Mn2La2O3Se2 (space group I4/mmm, tetragonal), ferromagnetic by DFT (PBEsol) => DOS within ~0.2 eV of EF 0.257 states/eV per atom, spin polarisation in the vicinity of the Fermi level 35.85 %, largest local magnetic moment (spin contribution) 3.783 Bohr magnetons; vs measured: Mn2La2O3Se2 (tetragonal layered, I4/mmm): ordered moment = 4.5 μB (for Mn, neutron powder diffraction)
CuCd4As3 (space group P-6m2) by DFT (PBEsol) => DOS within ~0.2 eV of EF 0.323 states/eV per atom